Simulation summary

Formula  Symmetry  Case  experiment  Theory  Result
Ba$_{2}$CeO$_{4}$  Imma  -  -  r2SCAN meta-GGA  average volume per atom 20.9 Å³ per atom
Li$_{5}$Mn$_{3}$N$_{6}$  P31m  -  -  r2SCAN meta-GGA  ΔH$_{f}$ -0.55 eV per atom
PdAuPb  Pnma  -  -  r2SCAN meta-GGA  theoretical density 14.32 g/cm3; energy of cohesion 3.56 eV per atom; density of states at the Fermi level 0.377 per eV per atom
Ag2PdCl4  Cmce  -  -  r2SCAN+rVV10  magnetic moment per atom 0.00 μB per atom
EuGeSbO$_{6}$  P312  -  -  the Hubbard-I limit (on PBEsol, with multiplets scaled to measurement)  Δ$_{CT}$ (occupied bands → 4f states) 3.27 eV; lanthanide valence in the Hubbard-I approximation 3
ZnAl$_{2}$Se$_{4}$ (zinc aluminum selenide)  Amm2  -  -  HSEsol  ΔH$_{f}$ -0.93 eV per atom
CmFe$_{2}$AsN  Cmcm  -  -  r2SCAN meta-GGA  ΔH$_{f}$ -0.72 eV per atom
CaTiMoO$_{5}$  Pmn2$_{1}$  -  -  r2SCAN meta-GGA  modulus of rigidity 38 GPa; modulus of elasticity in tension 97 GPa
CsTl$_{4}$F$_{5}$  I$\bar{4}$  -  -  an optimally tuned hybrid with spin-orbit coupling  calculated E$_{gap}$ 5.23 eV
WMoO$_{6}$  Pc  -  -  r2SCAN+U  average volume per atom 13.2 Å³ per atom
Tl3ScF6  Fm-3m  -  -  r2SCAN0  calculated E$_{gap}$ 4.96 eV
TiWSi  P-62m  -  -  r2SCAN meta-GGA  average volume per atom 15.0 Å³ per atom
LiBF4  Cmcm  start: r²SCAN  -  G0W0 from r2SCAN  lowest direct r2SCAN+G0W0 bandgap 14.64 eV; ΔE$_{g}$ (direct minus fundamental, G0W0 from r²SCAN) 0.08 eV
RbCuSb$_{2}$Te$_{4}$  P2/m  -  -  r2SCAN+rVV10  average volume per atom 32.8 Å³ per atom
La2Pt2Cd  P4/mbm  -  -  r2SCAN meta-GGA  magnetic moment per atom 0.00 μB per atom
spinel Mn ferrite  -  transition: Curie  Curie-Weiss temperature 580 K (spinel, polycrystal, magnetic susceptibility)  r2SCAN linear response  mean-field Curie temperature from linear-response theory 1086 K; linear-response Curie–Weiss temperature Θ$_{CW}$ -1142 K; linear-response magnon bandwidth W 181 meV; D$_{sw}$ (linear response) 632 meV Å²
N$_{3}$S$_{4}$Cl  Fmm2  -  -  rev-vdW-DF2  ΔH$_{f}$ 0.32 eV per atom
TmPdZn  Pnma  -  -  r2SCAN meta-GGA  ΔH$_{f}$ -0.81 eV per atom
CsMn$_{2}$F$_{6}$  Pmmm  -  -  r2SCAN+U  calculated E$_{gap}$ 1.05 eV
HoPt$_{3}$  Pm$\bar{3}$m  -  -  DFT (PBE)  compression modulus 176 GPa
Mg3Sb2  P-3m1  -  bulk modulus 38 GPa (trigonal CaAl2Si2-type, 300 K, equation of state fit to powder XRD)  r2SCAN meta-GGA  compression modulus 46 GPa
CsCoF$_{4}$  P4/mbm  -  -  r2SCAN+U  theoretical density 4.58 g/cm3; energy relative to the most stable decomposition products 6 meV atom⁻¹
gamma-P3N5  Imm2  -  -  AFQMC on cohesion (against r2SCAN)  ΔE$_{coh}$ (AFQMC − DFT) 0.05 eV per atom
ScNiSi$_{2}$  Cmcm  -  -  r2SCAN meta-GGA  ΔH$_{f}$ -0.67 eV per atom
scheelite-type lithium yttrium molybdate  I$\bar{4}$  -  -  r2SCAN meta-GGA  magnetic moment per atom 0.00 μB per atom
MnFe$_{2}$SiN$_{4}$  Pmn2$_{1}$  -  -  r2SCAN meta-GGA  average volume per atom 11.0 Å³ per atom
CsRhPb$_{4}$  I4/mcm  -  -  r2SCAN meta-GGA  theoretical density 8.51 g/cm3; energy relative to the most stable decomposition products 0 meV atom⁻¹; energy of cohesion 3.14 eV per atom; density of states at the Fermi level 0.19 per eV per atom
half-Heusler HfIrSb  F$\bar{4}$3m  -  -  r2SCAN meta-GGA  theoretical density 13.09 g/cm3; energy relative to the most stable decomposition products -280 meV atom⁻¹; energy of cohesion 6.39 eV per atom
Sr$_{2}$Zn$_{3}$As$_{2}$O$_{2}$  I4/mmm  -  -  HSE06 hybrid DFT  calculated minimum direct energy gap 1.56 eV
Rb$_{2}$NaLuF$_{6}$  P2$_{1}$/c  -  -  HSE06 hybrid DFT  calculated E$_{gap}$ 8.46 eV
KNO$_{3}$ (potassium nitrate)  Pccn  -  KNO3 (R3m): volume 15.92 Å³/atom (diffraction)  DFT (PBE)  average volume per atom 15.4 Å³ per atom
Hf$_{3}$BN  R$\bar{3}$m  -  -  r2SCAN meta-GGA  magnetic moment per atom 0.00 μB per atom